Q: What does optB88-vdW give for SnSTe (P6_3mc)?
A: The volume per atom is 29 A^3/atom.

Task: estimate the DFT (r2SCAN) result for MgZnO2 (C2/c).
Answer: heat of formation -2.3 eV per atom

Task: estimate the PET-OMat-S (machine-learned potential) result for TaW2HfSi4 (Pm).
Answer: Voigt–Reuss–Hill shear modulus 95.23 GPa, E_Hill 245.9 GPa, Voigt-Reuss-Hill Poisson ratio ν_VRH 0.291, polycrystalline longitudinal elastic wave velocity v_l 5.324 km s⁻¹, polycrystalline transverse sound velocity 2.890 km s⁻¹ and Debye temperature Θ_D from the average sound velocity 386.8 K

Task: estimate the GW (G₀W₀@PBEsol) result for Ga2PAs (P3m1) (at 3 GPa).
Answer: theoretical minimum direct energy gap 1.667 eV
When GaP0.5As0.5 (alloy, F-43m) is measured, the smallest direct gap is 2.04 eV (polycrystal, 1e+17 carriers per cm³, 300 K, electroreflectance).

Task: estimate the SevenNet-0 (machine-learned potential) result for HfGeO4 (Cmmm) ((001) in-plane biaxial strain of +2%, no out-of-plane cell relaxation).
Answer: strain energy per atom 11.88 meV/atom and average in-plane stress (tensile positive) 8.009 GPa

Task: estimate the MACE-MPA-0 (machine-learned potential) result for ScNbC2 (R-3m).
Answer: lowest zone-center optical phonon frequency (negative if imaginary) 171.5 1/cm

Q: What does DFT (PBEsol) give for MoZrP2 (Imm2) (+1% uniaxial deformation along [001])?
A: The D(E) averaged from about 0.2 eV below to about 0.2 eV above E_F is 0.293 states/eV per atom, the strain energy per atom is 0.860 meV/atom and the longitudinal stress in uniaxial tension (+) or compression (−) is 1.783 GPa.

Task: estimate the DFT (r2SCAN) result for SnPb2Se3 (P-3m1).
Answer: theoretical minimum direct energy gap 0.277 eV
As measured, SnPb2Se3 (alloy, Fm-3m) has a band gap of 0.1 eV (film, doped, 2 K, infrared Landau-level magneto-spectroscopy).

Q: What does MACE-MPA-0 (machine-learned potential) give for CoRh (R-3m) (+2.4% (11-20) biaxial strain)?
A: The strain energy per atom is 19.34 meV/atom and the average in-plane stress (tensile positive) is 9.585 GPa.

Q: What does DFT (r2SCAN) give for BiY2O2 (I4/mmm) (+1.5% (001) biaxial strain)?
A: The lowest zone-center optical phonon frequency (negative if imaginary) is 54.00 1/cm.

Q: What does DFT (PBE) give for SnSi4 (R-3m) (-1.2% biaxial strain in the (10-10) plane)?
A: The theoretical VBM–CBM gap is 0.0 eV.

Q: What does DFT (r2SCAN) give for HfMgO3 (Cm)?
A: The theoretical VBM–CBM gap is 4.2 eV.

Q: What does WC give for InGaTeSe (P2/m) (at 3 GPa)?
A: The D(E) averaged from about 0.4 eV below to about 0.4 eV above E_F is 0.368 states/eV per atom.

Task: estimate the DFT (PBE) result for ScN (P6_3/mmc) (starting prototype: NiAs).
Answer: Voigt–Reuss–Hill shear modulus 120.6 GPa, E_Hill 297.4 GPa, total energy with respect to the NaCl-type structure 335.4 meV/atom, Voigt-Reuss-Hill Poisson ratio ν_VRH 0.232, polycrystalline longitudinal elastic wave velocity v_l 9.176 km s⁻¹ and polycrystalline transverse sound velocity 5.418 km s⁻¹

Task: estimate the BLYP result for wurtzite HgS (-3.6% uniaxial deformation along [11-20], cell otherwise fixed).
Answer: lowest zone-center optical phonon frequency (negative if imaginary) 16.90 1/cm

Task: estimate the PET-OMAD-S (machine-learned potential) result for C5Si3 (P3m1).
Answer: volume per atom 9 A^3/atom

Q: What does PW91 give for Hf2AgCd (P4mm) (+3% biaxial strain in the (001) plane)?
A: The volume per atom is 21 A^3/atom.

Task: estimate the DFT (PBE) result for Al3Co4Si (R3) (-0.8% (0001) biaxial strain).
Answer: volume per atom 12 A^3/atom

Q: What does DFT (r2SCAN) give for Ge3As4 (I-43d) (-0.8% (001) biaxial strain)?
A: The strain energy per atom is 0.441 meV/atom and the average in-plane stress (tensile positive) is -0.370 GPa.

Q: What does DFT (PBEsol) give for Ga2CS (R3m) (+2% uniaxial deformation along [0001], cell otherwise fixed)?
A: The lowest zone-center optical phonon frequency (negative if imaginary) is 99.44 1/cm.

Task: estimate the MACE-MPA-0 (machine-learned potential) result for rock-salt CrN (remark: not the ground state).
Answer: Voigt–Reuss–Hill shear modulus 37.51 GPa, E_Hill 103.6 GPa, C11 319.9 GPa, C12 58.07 GPa, C44 10.37 GPa and Voigt-Reuss-Hill Poisson ratio ν_VRH 0.381
Experimentally, it has a Young's modulus of 400 GPa (298 K). Experimentally, CrN (Fm-3m) has a C11 of 540 GPa (film, X-ray diffraction strain analysis of a polycrystalline coating) and a Poisson's ratio of 0.22 (film).

Q: What does DFT-LDA give for Al4Ga4NP7 (Cm) ([001], [010] shear strain component = +1.2%)?
A: The strain energy per atom is 0.473 meV/atom and the shear stress τ is 0.679 GPa.

Q: What does DFT (r2SCAN) give for beta-MgCl2 (+1.5% (0001) biaxial strain)?
A: The theoretical VBM–CBM gap is 6.2 eV.
In the lab, unstrained MgCl2 (R-3m) shows a band gap of 9.2 eV.

Q: What does DFT (PBEsol) give for GaLaSrO4 (I4mm) (+0.75% (110) biaxial strain)?
A: The volume per atom is 13 A^3/atom.